Simulation summary

formula & space group & observed & theory & result \\
\hline
TiMn$_2$ Laves phase & - & formation enthalpy -87 kJ/mol (give or take 0.023, at 298 K, by drop calorimetry) & DFT (PBEsol) & ΔE$_f$ -0.33 eV atom⁻¹ \\
Li3La & Pm-3m & - & DFT (PBEsol) & minimum optical phonon frequency ω$_{min}$ at the Γ point (imaginary modes negative) -46.53 cm-1 \\